Within B1WC, chalcopyrite GaAgTe2 is found to have a calculated direct band gap of 1.236 eV. Experiment gives it a band gap of 1.32 eV. Within HSE06 hybrid DFT, Tl3AsSe3 (R3m) (at 0.5 GPa) is found to have a calculated direct band gap of 1.257 eV. In experiments on Tl3AsSe3 (R3m) at ambient pressure, the band gap is 1.3 eV. HgYCsF6 (P312) was studied in HSE06 hybrid DFT, where its calculated direct band gap equals 5.426 eV. Cd5S3SeTe (Imm2) was studied in MS2, where its calculated direct band gap equals 0.793 eV.